Computed values

B3PW91 gives monoclinic Sc₂GaAlN₄ [#10] (uniaxial strain ∥ [100]: +2%) a computed minimum direct energy gap of 2.688 eV. HSE06 hybrid DFT gives orthorhombic MgZn₂SSe₂ [#36] a computed minimum direct energy gap of 3.152 eV. HSE06 hybrid DFT gives ScPtSb [F-43m] (on the lattice of YPtSb) a computed minimum direct energy gap of 0.637 eV. r2SCANh predicts that monoclinic CdGa₂Se₂Te₂ [#5] (fixed MgGa₂Se₂Te₂ cell) has a computed minimum direct energy gap of 2.079 eV. GW (G0W0 from r2SCAN) predicts that Ca3Sc2O6 [I4/mmm] (at 6 GPa) has a computed minimum direct energy gap of 4.826 eV. HSE06 hybrid DFT gives BiSbTe3 [P21/m] a computed minimum direct energy gap of 1.035 eV. r2SCAN meta-GGA predicts that MgZnO2 [Pmmn] (+3% biaxial strain in the (100) plane, other dimensions held) has a computed minimum direct energy gap of 3.120 eV. In the lab, MgZnO2 (alloy, P63mc) shows a band gap of 4.5 eV (film). r2SCANh predicts that WMo3Se8 [P-6m2] (+1.5% uniaxial strain along [11-20]) has a computed minimum direct energy gap of 1.679 eV. WC predicts that trigonal RbK₂Cl₃ [#164] has a computed minimum direct energy gap of 4.963 eV. DFT-LDA gives tetragonal Ca₃PtO₄ [#139] a computed minimum direct energy gap of 2.411 eV. HSE06 hybrid DFT gives tetragonal GaAl₄Sb₅ [#119] a computed minimum direct energy gap of 1.507 eV. In experiments on Al0.8Ga0.2Sb (alloy, F-43m), the band gap is 1.49 eV (300 K, cast ingot, p-type 8.6e17 to 2.8e18 cm-3, optical). HSE06 hybrid DFT predicts that tetragonal yttrium oxytelluride (Y₂O₂Te) [#139] (uniaxial strain ∥ [100]: +1.6%) has a computed minimum direct energy gap of 2.880 eV, an E_strain of 2.613 meV atom⁻¹ and a tension-positive uniaxial stress of 2.827 GPa. RS-DDH predicts that monoclinic lanthanum ditelluride (LaTe₂) [#12] (uniaxial strain ∥ [100]: -0.75%) has a computed minimum direct energy gap of 1.314 eV. SCAN gives trigonal HgB₂C₈N₈ [#164] a computed minimum direct energy gap of 5.081 eV. M06 predicts that akimotoite (magnesium metasilicate) (uniaxial strain ∥ [11̄00]: -0.75%) has a computed minimum direct energy gap of 9.375 eV. Measurements on unstrained MgSiO3 (enstatite, Pbca) find a band gap of 8.8 eV (300 K, normal-incidence specular reflectance). HSE06 hybrid DFT gives double perovskite NaLa₂TaO₆ (shear strain of +0.75% between the [010] and [100] directions) a computed minimum direct energy gap of 5.905 eV, an E_strain of 0.134 meV atom⁻¹ and a shear stress σ_s of 0.412 GPa.